Computed values

compound  symmetry  case  functional  remark  result  lab value
vanadium molybdenum bromide (VMoBr$_{6}$)  R$\bar{3}$  -  DFT (LDA)  -  net magnetic moment 0.30 μB per atom  -
BaLaTi2O6  P4/mmm  at 15 GPa  SevenNet-l3i5 (machine-learned potential)  -  volume 11.8 Å³ per atom  -
W-Mo compound W$_{4}$Mo$_{3}$  R$\bar{3}$m  +2.4% biaxial strain in the (0001) plane, other dimensions held  hybrid DFT (HSE06)  -  density of states within about 0.2 eV of the Fermi level 0.377 states/eV per atom; energy relative to the unstrained cell 38.72 meV/atom; mean in-plane stress, positive in tension 15.50 GPa  -
C$_{4}$H$_{6}$N$_{2}$O$_{2}$Ge  Pmmn  -  SevenNet-l3i5+D3(BJ) (machine-learned potential)  -  volume 11.3 Å³ per atom  -
YScCTe  P6$_{3}$mc  -  hybrid DFT (HSE06)  -  computed band gap 0.00 eV  -
Mn-Pd-In compound Mn$_{3}$Pd$_{4}$In  I4/mmm  -  DFT (PBEsol)  not the ground state  volume 15.0 Å³ per atom  -
LiZnBN$_{2}$  I$\bar{4}$m2  -  DFT (PBEsol)  -  lowest optical phonon at the zone centre (negative if imaginary) 205.6 cm⁻¹; mean electronic relative permittivity 3.880; long-wavelength refractive index (mean over directions) 1.970; birefringence (extraordinary less ordinary index) 0.281  -
PdO$_{2}$F$_{5}$  P1  at 1.5 GPa  DFT (LDA)  -  density of states within about 0.2 eV of the Fermi level 0.635 states/eV per atom  -
magnesium cadmium mercury sulfide (Mg$_{4}$CdHgS$_{6}$)  P1  -  evGW0@r2SCAN  -  computed smallest direct gap 3.768 eV  -
UOS  P4/nmm  -  DFT (PBEsol)  -  volume 15.4 Å³ per atom  volume = 16.48 Å³/atom (diffraction)
SnSiSSe$_{3}$  P2$_{1}$/m  on the lattice of SnGeSSe3  HSE12  -  computed smallest direct gap 1.812 eV  -
Mn-Au-Cu compound MnAu$_{9}$Cu$_{2}$  P4/mmm  at 5 GPa  DFT (r2SCAN)  -  volume 16.0 Å³ per atom  -
KLiMnO2  C2/m  spins ferromagnetic  hybrid DFT (HSE06)  -  volume 13.7 Å³ per atom  -
SrMoSe3  Pm-3m  -  DFT (PBEsol)  -  density of states within about 0.2 eV of the Fermi level 0.699 states/eV per atom  -
manganese telluride (MnTe$_{2}$)  R$\bar{3}$m  -2.4% biaxial strain in the (0001) plane, other dimensions held  DFT (LDA)  -  net magnetic moment 0.90 μB per atom  -
Cd$_{3}$STe$_{2}$  P3m1  -  DFT (PBEsol)  -  bulk modulus 46 GPa  -
In$_{3}$Al$_{3}$P$_{2}$As$_{4}$  P3m1  -  MACE-MPA-0 (machine-learned potential)  -  formation energy -0.34 eV per atom  -
SnSc2Se2Te2  C2  C2 order  DFT (r2SCAN)  -  formation energy -1.17 eV per atom  -
Ag-Co-Al compound Ag$_{2}$CoAl$_{3}$  P3m1  -  EAM (force field)  doubtful: it relaxed to a cell whose proportions differ from the given one's by over 8%; without LO-TO splitting  highest zone-center phonon frequency 286 cm⁻¹  -
barium calcium titanium oxide (BaCaTi$_{2}$O$_{6}$)  Pmm2  on the lattice of BaSrTi2O6  vdW-DF-cx  -  computed smallest direct gap 2.471 eV  -
gold boride (Au$_{4}$B)  R$\bar{3}$m  -  PET-OMAD-S (machine-learned potential)  -  lowest optical phonon at the zone centre (negative if imaginary) 46.33 cm⁻¹  -
NiRhPdGa  F-43m  +1% biaxial strain in the (001) plane  TM  -  density of states within about 0.2 eV of the Fermi level 0.971 states/eV per atom; mean Fermi velocity 1.886 10⁵ m/s; spin polarisation near the Fermi level -75.21 %; largest spin moment on one atom 0.716 μB  -
Mo-Sn compound Mo$_{8}$Sn  I4/mmm  -  PET-OMat-S (machine-learned potential)  -  lowest optical phonon at the zone centre (negative if imaginary) -42.26 cm⁻¹  -
CrPd2Zn6  C2/m  -  MACE-MPA-0 (machine-learned potential)  -  bulk modulus 95 GPa  -